1. Ca2AsBr (P3m1, No. 156), on the lattice of Cd2AsBr: PET-OMat-S (machine-learned potential) (remark: without LO-TO splitting) ω_max(Γ) 274 cm⁻¹
2. AgSbO2 (P4mm, No. 99): SevenNet-l3i5+D3(BJ) (machine-learned potential) (remark: without LO-TO splitting) ω_max(Γ) 530 cm⁻¹
3. Si3N4 (Fd-3m, No. 227), on the lattice of Ge3N4: PBE (remark: without LO-TO splitting) ω_max(Γ) 706 cm⁻¹ [experimental value: unstrained Si3N4 (beta, P63/m): highest zone-centre phonon = 1045 cm⁻¹ (ceramic, 300 K, micro-Raman)]
4. In2MgS4 (Fd-3m, No. 227): PBEsol (remark: without LO-TO splitting) ω_max(Γ) 346 cm⁻¹